Calculated properties

r2SCAN run on RhSbTe (P2₁3), 600 K finished: lattice thermal conductivity κL = 7.9 W/m·K, isotopically pure lattice thermal conductivity = 8.1 W/m·K, lattice contribution to the thermal conductivity with 100 nm grains = 5.3 W/m·K, lattice contribution to the thermal diffusivity = 4.3 mm²/s, isochoric heat capacity Cv = 1.83 MJ/(m³ K), mode-heat-capacity-weighted average anharmonic linewidth as a percentage of frequency = 0.63
r2SCAN run on NbO₂ (P2₁/c), 300 K finished: lattice thermal conductivity κL in the a direction = 8.9 W/m·K, lattice thermal conductivity along the b axis = 7.9 W/m·K, LTC along the c-axis = 9.1 W/m·K; vs expt.: NbO2 (I41/a): thermal conductivity 3 W/(m K) (film, 68 nm, in the basal plane, 295 K, time-domain thermoreflectance), thermal conductivity 2.9 W/(m K) (film, 52 nm, along c, 295 K, time-domain thermoreflectance)